CdZn2SSe2 in P3m1, at 0.5 GPa
functional: GW (G₀W₀@PBE)
calculated Eg^dir: 1.977 eV

ZrO2 in P42/nmc, -1.2% biaxial strain in the (001) plane
functional: DFT-PBEsol
calculated Eg^dir: 4.173 eV
measured: ZrO2 (tetragonal, P42/nmc): smallest direct gap = 5.87 eV (film, nanostructure, 5 nm layers in Al2O3 nanolaminate, Al2O3 absorption subtracted, optical transmission and reflection)

ZnCdSe2 in P63mc, +3% biaxial strain in the (0001) plane
functional: HSE06@PBE
calculated Eg^dir: 1.590 eV
measured: unstrained ZnCdSe2 (alloy, F-43m): band gap = 2.1 eV (experimental value quoted from Adachi's 2009 compilation)

rutile (TiO2)
functional: GFN1-xTB (tight binding)
calculated Eg^dir: 1.492 eV
measured: smallest direct gap = 3.2 eV (rutile)

InLuO3 in Pnma
functional: PBE+D3
calculated Eg^dir: 2.390 eV

Hf2ZnCdO6 in R3
functional: DFT-PBEsol
calculated Eg^dir: 3.520 eV

Al2AsSb in R3m, -0.75% biaxial strain in the (0001) plane
functional: PBE+D3(BJ)
calculated Eg^dir: 0.548 eV

Hf5SnN8 in R-3m, -3% biaxial strain in the (0001) plane, other dimensions held
functional: DFT-PBE
calculated Eg^dir: 1.603 eV

SnSeS in P1, +0.5% biaxial strain in the (001) plane
functional: HSEsol
calculated Eg^dir: 1.628 eV

wurtzite CdSe in P63mc
functional: WC
calculated Eg^dir: 0.389 eV
measured: band gap = 1.74 eV (hexagonal)

InSbTe3 in Cm, at 0.5 GPa
functional: DFT-PBE
calculated Eg^dir: 0.729 eV

AlTlF4 in I4/mcm, +1.5% biaxial strain in the (110) plane, other dimensions held
functional: HSE06@PBE
calculated Eg^dir: 5.378 eV

ScYO3 in R32
functional: GW (G₀W₀@PBE)
calculated Eg^dir: 6.437 eV

GaAlB4N6 in Pm, -3% biaxial strain in the (001) plane, other dimensions held
functional: HSE06@PBE
calculated Eg^dir: 3.886 eV

hexagonal LaCl3 in P63/m
functional: DFT-r2SCAN
calculated Eg^dir: 4.456 eV
measured: band gap = 7.0 eV

HfZrSe4 in I-4m2
functional: HSE06@PBE
calculated Eg^dir: 1.231 eV

tetragonal perovskite TiBaO3, +2% uniaxial strain along [100], other dimensions held
functional: GW (G₀W₀@PBE)
calculated Eg^dir: 3.761 eV
measured: unstrained TiBaO3 (tetragonal, P4mm): smallest direct gap = 3.13 eV (single crystal, 298 K, from k^2 extrapolation, optical absorption edge)

MnPS3 in C2/m
functional: rev-vdW-DF2
calculated Eg^dir: 1.043 eV
measured: band gap = 3.0 eV

tetragonal Cu2BaS2, +2% uniaxial strain along [100]
functional: DFT-r2SCAN
calculated Eg^dir: 0.729 eV
measured: unstrained Cu2BaS2 (α, Pnma): band gap = 2.3 eV

Sn2PbBaO6 in I4mm
functional: DFT-HSE06
calculated Eg^dir: 2.760 eV

alpha-CsSnI3 in Pm-3m, +1% uniaxial strain along [001]
functional: mBJ
calculated Eg^dir: 0.715 eV

GaAlO3 in Pmn21, +0.5% biaxial strain in the (001) plane
functional: DFT-r2SCAN
calculated Eg^dir: 3.102 eV
measured: GaAlO3 (alloy, R-3c): band gap = 6.45 eV (film, XPS energy-loss onset)

Mn2MgTe3 in P-3m1
functional: DFT-PBEsol
remark: doubtful: the gap is so narrow that the bands may be crossed or inverted
calculated Eg^dir: 0.423 eV

In2Zn2O5 in P63/mmc
functional: revPBE
calculated Eg^dir: 0.907 eV